Computed values

tetragonal perovskite potassium niobium oxide, -3% [001] uniaxial strain; DD-RSH-CAM; calculated minimum direct energy gap: 4.805 eV
Sc$_{2}$Zr$_{2}$Cu (I4/mmm, tetragonal); r²SCAN; average DOS within approximately ±0.2 eV of the Fermi level: 1.329 states/eV per atom; Drude plasma energy ħω_p averaged over directions: 3.580 eV; Drude plasma frequency for light polarized in the basal plane: 3.860 eV; intraband plasma frequency ω$_{p}$ (E ∥ c): 2.942 eV; direction-averaged ρλ: 10.98 10⁻¹⁶ Ω m²; ρλ perpendicular to the c-axis: 9.862 10⁻¹⁶ Ω m²
GeSi$_{4}$C (Cm, monoclinic); PET-OMAD-S (machine-learned potential); B$_{0}$: 110 GPa
VWMoSi$_{6}$ (Fmm2, orthorhombic); GGA-PBEsol; θ$_{D}$ from elastic constants: 681.7 K
ordered Sc$_{2}$As$_{0.5}$Sb$_{0.5}$Bi (P2/m, monoclinic); GGA-PBEsol; min. optical phonon freq. at Γ (imag. as negative): 61.15 cm⁻¹
Cu$_{2}$ZnIn$_{2}$Se$_{5}$ (Cm, monoclinic), same cell size and shape as Cu$_{2}$CdIn$_{2}$Se$_{5}$; r²SCAN; ⟨d$_{NN}$⟩: 2.495 Å; average Zn-site bond length (4 nearest neighbors): 2.516 Å
RuPtAl$_{2}$ (P4/mmm, tetragonal); MACE-MPA-0 (machine-learned potential); Hill-averaged shear modulus G$_{H}$: 103.2 GPa; E$_{VRH}$: 267.9 GPa; Voigt-Reuss-Hill Poisson ratio ν$_{VRH}$: 0.297; longitudinal wave velocity of the polycrystalline aggregate: 5.849 km s⁻¹; transverse acoustic velocity v$_{T}$ in polycrystalline form: 3.141 km s⁻¹; θ$_{D}$ from elastic constants: 434.4 K
As4Se5 (P21/m), at 3 GPa; MACE-MPA-0+D3(BJ) (machine-learned potential); volume: 25 Å^3/atom
ScAl$_{2}$N$_{3}$ (I$\bar{4}$m2, tetragonal); HSE; calculated minimum direct energy gap: 3.631 eV
LaGa$_{2}$Al$_{2}$ (I4/mmm, tetragonal); SCAN (remark: doubtful: it includes the strain energy of another functional's geometry); formation energy from the elements: -0.6 eV per atom
ordered CsNa$_{0.5}$Li$_{0.5}$Te$_{0.25}$Se$_{0.75}$ (Fmm2, orthorhombic); r²SCAN; mean Se–neighbor distance (4 nearest neighbors): 2.860 Å
SrSn$_{2}$S$_{3}$ (C2/m, monoclinic); GGA-PBEsol (remark: doubtful); n$_{avg}$ (long-wavelength limit, mean over directions): 3.944
Cd$_{2}$HgSTe$_{2}$ (Imm2, orthorhombic); HISS; calculated electronic band gap: 1.2 eV
Si$_{3}$P$_{4}$ (Fd$\bar{3}$m, cubic); PBEsol+D3(BJ) (remark: doubtful); average DOS within approximately ±0.4 eV of the Fermi level: 0.367 states/eV per atom
ordered Sr$_{0.5}$Ca$_{0.5}$TiO$_{3}$ (R3, rhombohedral); DFT-LDA; ε$_{∞}$ (isotropic average): 4.769; n$_{avg}$ (long-wavelength limit, mean over directions): 2.184; linear birefringence (e-ray index minus o-ray index): -0.242
ordered Mg$_{0.2}$Zn$_{0.8}$S$_{0.6}$Te$_{0.4}$ (Cm, monoclinic); HSE; volume: 24 Å^3/atom
YZrPb (P4/nmm, tetragonal); HSE; volume: 27 Å^3/atom
PtSe (P4$_{2}$/mmc, tetragonal), same cell size and shape as PtS; r²SCAN; calculated minimum direct energy gap: 0.953 eV
MnCo (Pmma, orthorhombic), at 8 GPa; HSE; average DOS within approximately ±0.2 eV of the Fermi level: 0.418 states/eV per atom; ⟨v$_{F}$⟩: 5.854 10⁵ m/s
ScAsO$_{3}$ (R3m, rhombohedral); GGA-PBEsol; C$_{13}$: 54.80 GPa; C$_{33}$: 94.05 GPa; C$_{44}$: 22.34 GPa; Voigt-Reuss-Hill Poisson ratio ν$_{VRH}$: 0.346; longitudinal wave velocity of the polycrystalline aggregate: 5.828 km s⁻¹; transverse acoustic velocity v$_{T}$ in polycrystalline form: 2.825 km s⁻¹
MgZr3N (Pmmm), -2.4% biaxial strain in the (100) plane; r²SCAN; lattice parameter a: 3.369 Å; unit cell dimension b: 4.320 Å; unit-cell parameter c: 6.335 Å; ρ: 5.620 g/cm3; ⟨d$_{NN}$⟩: 2.400 Å; shortest Zr nearest-neighbour distance: 2.160 Å
V$_{2}$Ir$_{3}$In (P4/mmm, tetragonal); r²SCAN; formation energy from the elements: -0.4 eV per atom
LaTiC (Pmmn, orthorhombic); PET-OMat-S (machine-learned potential); B$_{0}$: 51 GPa
NbRh2 (Fd-3m); r²SCAN; volume: 15 Å^3/atom
Sn$_{3}$SSe$_{5}$ (P3m1, trigonal); r2SCAN0; calculated minimum direct energy gap: 2.117 eV [experiment: Sn3SSe5 (alloy, P-3m1): optical gap = 1.41 eV (300 K, piezoreflectance)]
Ba$_{2}$Se$_{3}$ (I4$_{1}$md, tetragonal); HISS+SOC; calculated electronic band gap: 2.0 eV
ordered Cs$_{0.25}$Rb$_{0.5}$K$_{0.25}$F (Imm2, orthorhombic); r2SCAN+D3(BJ); average electron effective mass: 0.58 mₑ
KLuRuH$_{6}$ (F$\bar{4}$3m, cubic); GGA-PBEsol; ε$_{s}$: 20
ordered Ga$_{0.6}$In$_{0.4}$As$_{0.8}$Sb$_{0.2}$ (Imm2, orthorhombic); SCAN; calculated electronic band gap: 0.0 eV
Cs2HgSnS4 (C2); GGA-PBEsol; ε$_{s}$: 12
InAl2GaBAs5 (Cm), +3% biaxial strain in the (001) plane, other dimensions held; revPBE0; calculated minimum direct energy gap: 1.945 eV
Co$_{2}$In$_{3}$ (P$\bar{3}$m1, trigonal); GGA-PBEsol; min. optical phonon freq. at Γ (imag. as negative): 114.3 cm⁻¹